formula, space group, system, method, volume [Å3/atom], measured
monoclinic In4HgSeTe2, No. 10, at 2 gigapascals, DFT-HSE06, 27.1, -
tetragonal zinc oxide ZnO, No. 87, -, mBEEF, 14.3, "ZnO (P63mc): volume = 11.90 Å³/atom (298 K, diffraction)"
trigonal silver aluminum sulfide AgAlS2, No. 156, -, SCAN+rVV10, 18.0, volume = 18.14 Å³/atom (diffraction)
Ag4LiI5, R-3m, -, MACE-MPA-0 (machine-learned potential), 29.0, -
NaCd2AlSe4, I-4, at 2 GPa, MS1, 26.9, -
orthorhombic Mg-Sc-Pd-Zn compound Mg5ScPd3Zn3, No. 44, -, DFT-r2SCAN, 16.7, -
BaSiF6, Fm-3m, -, SevenNet-0 (machine-learned potential), 20.3, BaSiF6 (R-3m): volume = 13.08 Å³/atom (diffraction)
orthorhombic barium nickel sulfide Ba2Ni3S5, No. 65, -, DFT-r2SCAN, 23.5, -
monoclinic BAl3N2As2, No. 8, -, MACE-MPA-0 (machine-learned potential), 14.4, -
cubic Al-Ag-Cu compound AlAgCu4, No. 216, -, r²SCAN+SOC, 13.2, -
ZrTa5C6, P-3m1, -, rSCAN, 11.3, -
mazorite (Ba3P2O8), -, -, SevenNet-l3i5+D3(BJ) (machine-learned potential), 14.9, "volume = 14.63 Å³/atom (300 K, diffraction)"
Co2Fe, C2/c, -1.2% uniaxial strain along [010], EAM (force field), 11.2, -
tetragonal cadmium aluminum selenide CdAl2Se4, No. 121, -, PET-OMAD-S (machine-learned potential), 24.9, CdAl2Se4 (I-4): volume = 25.20 Å³/atom (diffraction)
monoclinic niobium oxide Nb2O5, No. 12, [001] axis strained uniaxially by +3%, DFT-r2SCAN, 17.7, unstrained Nb2O5 (C2/m): volume = 14.64 Å³/atom (diffraction)
trigonal TaZr2SiC4, No. 156, at 4.5 gigapascals, PET-OMat-S (machine-learned potential), 14.0, -
monoclinic RbSiH2, No. 5, -, DFT-PBEsol, 23.1, -
Cd3Mg2STe4, Imm2, -, DFT-r2SCAN, 32.5, -
orthorhombic Zr-Pt compound ZrPt5, No. 65, -, SevenNet-0 (machine-learned potential), 16.4, -
tetragonal Mg2ScZrAu2In2, No. 115, -, DFT-PBEsol, 19.6, -
orthorhombic In2Ga2P3Sb, No. 38, -, DFT-HSE06, 25.0, -
monoclinic HfO2, -, at 6 gigapascals, DFT-r2SCAN, 11.2, HfO2 (P21/c) at ambient pressure: volume = 11.53 Å³/atom (diffraction)
Bi3GaO, Pm-3m, -, MACE-MPA-0 (machine-learned potential), 25.7, -
hexagonal Ca3As2P, No. 189, [0001] axis strained uniaxially by -0.75%, DFT-PBEsol, 24.6, -
hexagonal niobium platinum molybdenum sulfide NbPtMo2S8, No. 187, -, r²SCAN+D3(BJ), 18.6, -
trigonal In3Al3P2Sb4, No. 156, -, DFT-HSE06, 28.9, -
Au2CuSi, P4/mmm, -, DFT-PBEsol, 15.1, -
tetragonal HfZrSi2O8, No. 82, (001)-plane biaxial strain: -1.2%, DFT-PBEsol, 9.6, -
orthorhombic Al3InP2As2, No. 25, -, GFN1-xTB (tight binding), 22.6, -
tetragonal Rh-Cu-Al compound Rh2CuAl3, No. 123, -, DFT-HSE06, 13.1, -
ZrTiTe6, Pm, -, HSE06+D3(BJ), 25.8, -
trigonal Ba3In3Ge2SbO14, No. 150, -, DFT-PBEsol, 15.9, -